Simulation summary

Within LDA, Er-211 (Er211) (remark: 4f moments left out) is found to have a μ_spin(Cu) of 0.51 μ_B. CsCl-type PdIn was studied in HSE06+D3, where its E_form equals -0.8 eV atom⁻¹. Experiment gives it a formation enthalpy of -122.8 kJ/mol (powder, 320 K, liquid-tin solution calorimetry).